DFT results

With hybrid DFT (HSE06), we obtain for a (11-20)-oriented surface of ZnHg2Se3 (#156) (slab thickness = 8.4 Å) a calculated smallest direct gap of 1.656 eV.
Calculations on potassium dichloroiodate (#15) with sX-LDA yield a calculated smallest direct gap of 2.980 eV.
Calculations on VFe4AlSi2 (R-3m) with MVS yield a calculated smallest direct gap of 0.255 eV.
With hybrid DFT (HSE06), we obtain for the (001) surface of BeP2 (P41212) (12.7 Å film) a calculated smallest direct gap of 2.357 eV.
Calculations on the (11-20) surface of Hg3S2Se (P3m1) (4.2 Å film) with HSEsol+SOC yield a calculated smallest direct gap of 1.960 eV.
Calculations on a (11-20)-oriented surface of AuCaSb (#186) (slab thickness = 7.0 Å) with hybrid DFT (HSE06) yield a calculated smallest direct gap of 0.556 eV.
Calculations on the (11-20) surface of Cs2K2CdP2 (R-3m) (5.8 Å film) with hybrid DFT (HSE06) yield a calculated smallest direct gap of 1.022 eV.
With DFT-LDA, we obtain for the (11-20) surface of CdInAsS (R3m) (6.3 Å film) a calculated smallest direct gap of 1.092 eV.
Calculations on an isolated sheet of ScSbSe3 (#11) (thickness of 2 layers) with vdW-DF-C09 yield a calculated smallest direct gap of 1.020 eV.
Calculations on ordered CdS0.4Se0.6 (#44) with HSEsol yield a calculated smallest direct gap of 1.468 eV.
Calculations on TaSr2N3 (#15) with r²SCAN+SOC yield a calculated smallest direct gap of 2.931 eV.
With r²SCAN+D3(BJ)-ATM, we obtain for InKGe2O6 (#15) a calculated smallest direct gap of 3.390 eV.
Calculations on the (010) surface of Cd2ZnSe3 (Imm2) (6.3 Å film) with hybrid DFT (HSE06) yield a calculated smallest direct gap of 2.347 eV. In experiments on bulk Cd2ZnSe3 (alloy, P63mc), the band gap is 1.99 eV (295 K, photoluminescence).
Calculations on the (11-20) surface of AlB3N4 (R3m) (6.7 Å film) with HSE12 yield a calculated smallest direct gap of 3.904 eV.
With HISS, we obtain for the (110) surface of Li2CaBr4 (C2/m) (16.2 Å film) a calculated smallest direct gap of 6.157 eV.
With hybrid DFT (HSE06), we obtain for the (11-20) surface of BaAgBi (P-6m2) (9.7 Å film) a calculated smallest direct gap of 0.377 eV.
Calculations on a (11-20)-oriented surface of Al2B2P3Sb (#160) (slab thickness = 3.7 Å) with HLE17 yield a calculated smallest direct gap of 1.038 eV.
With hybrid DFT (HSE06), we obtain for a (001)-oriented film of AgRbS3 (ca. 10 Å thick, in the ordered crystal's own setting, outermost S sites occupied by O) a calculated smallest direct gap of 2.358 eV.
With HSE12s, we obtain for SnAu2SrSe4 (#23) a calculated smallest direct gap of 1.022 eV.
With hybrid DFT (HSE06), we obtain for ordered Mg0.25Hg0.75Te (#160) a calculated smallest direct gap of 0.392 eV.
Calculations on an isolated sheet of CuSe2Cl (#14) (1 monolayer) with HISS+SOC yield a calculated smallest direct gap of 2.307 eV and a hole mass (harmonic mean over directions) of 0.735 m_e. As measured, bulk CuSe2Cl (P21/c) has a band gap of 1.45 eV.
Calculations on a (001)-oriented surface of RbBS3 (#14) (slab thickness = 8.4 Å) with DFT (r2SCAN) yield a calculated smallest direct gap of 2.614 eV.
With DFT (PBEsol), we obtain for a (11-20)-oriented surface of AlIn4As3Sb2 (#160) (slab thickness = 4.4 Å) a calculated smallest direct gap of 1.541 eV.
With MS-PBEl, we obtain for the (11-20) surface of CsAcTe2 (R-3m) (9.7 Å film) a calculated smallest direct gap of 2.212 eV.